Calculated properties

compound	symmetry	case	functional	result	measured
LiLaBi2	P4/nmm	-0.75% axial strain in the [110] direction	DFT-r2SCAN	lattice constant a 4.489 Å; c-axis lattice parameter 11.37 Å; theoretical density 8.175 g/cm3; mean NN distance 3.073 Å; distance from lithium to the closest atom in its first coordination shell 2.881 Å; distance from lithium to the furthest atom in its first coordination sphere 3.714 Å	-
Sn3Si3C4Ge2	Cm	-	DFT-PBEsol	lattice constant a 13.55 Å; b-axis lattice constant 3.479 Å; c-axis lattice parameter 8.542 Å; theoretical density 5.457 g/cm3; mean NN distance 2.051 Å; conventional unit cell angle β 106.7 °	-
HfGeTi2O8	P2	-	DFT-r2SCAN	lattice constant a 5.368 Å; b-axis lattice constant 5.374 Å; c-axis lattice parameter 5.595 Å; theoretical density 5.563 g/cm3; mean NN distance 1.921 Å; conventional unit cell angle β 118.6 °	-
InGaNSb	Pmc2_1	+2% axial strain in the [001] direction	DFT-r2SCAN	lattice constant a 3.964 Å; b-axis lattice constant 6.841 Å; c-axis lattice parameter 6.310 Å; theoretical density 6.215 g/cm3; mean NN distance 2.215 Å; distance from antimony to the closest atom in its first coordination shell 2.626 Å	-
Ba2MnCdO4	P4/mmm	+1.2% isotropic strain within the (001) plane	DFT-PBEsol	lattice constant a 3.899 Å; c-axis lattice parameter 9.068 Å; theoretical density 6.096 g/cm3; mean NN distance 2.215 Å; distance from oxygen to the closest atom in its first coordination shell 1.921 Å; distance from oxygen to the furthest atom in its first coordination sphere 1.949 Å	-
TiWO5	Amm2	-	DFT-PBEsol	lattice constant a 3.760 Å; b-axis lattice constant 3.801 Å; c-axis lattice parameter 12.67 Å; theoretical density 5.715 g/cm3; mean NN distance 1.884 Å	-
BiSb3Se4Te2	Pm	+1.6% isotropic strain within the (001) plane	PBE+D3(BJ)	lattice constant a 7.295 Å; b-axis lattice constant 4.201 Å; c-axis lattice parameter 9.706 Å; theoretical density 6.604 g/cm3; mean NN distance 2.866 Å; distance from bismuth to the closest atom in its first coordination shell 2.913 Å	-
Au	Fm-3m	-	DFT-PBE	lattice constant a 4.155 Å; theoretical density 18.23 g/cm3; mean NN distance 2.938 Å	a = 4.08 Å (fcc), density = 19.3 g/cm³ (fc cubic, 293 K)
SnGeTe2	Pmn2_1	-2.25% isotropic strain within the (010) plane	rVV10	lattice constant a 4.298 Å; b-axis lattice constant 12.36 Å; c-axis lattice parameter 4.646 Å; theoretical density 6.007 g/cm3; mean NN distance 2.924 Å; distance from tellurium to the closest atom in its first coordination shell 2.817 Å	-
LaYPt4Si4	Cmmm	-0.5% axial strain in the [100] direction	DFT-r2SCAN	lattice constant a 6.023 Å; b-axis lattice constant 9.952 Å; c-axis lattice parameter 6.064 Å; theoretical density 10.24 g/cm3; mean NN distance 2.583 Å; distance from platinum to the closest atom in its first coordination shell 2.404 Å	-
InGaPAs	P3m1	-	DFT-PBE	lattice constant a 4.130 Å; c-axis lattice parameter 6.800 Å; theoretical density 4.803 g/cm3; mean NN distance 2.465 Å	-
orthorhombic ZnGeN2	Pna21	-	DFT-PBE	lattice constant a 5.518 Å; b-axis lattice constant 6.499 Å; c-axis lattice parameter 5.254 Å; theoretical density 5.853 g/cm3; mean NN distance 1.924 Å; distance from nitrogen to the closest atom in its first coordination shell 1.881 Å	a = 5.45 Å (powder, neutron diffraction, on the paper's own axes)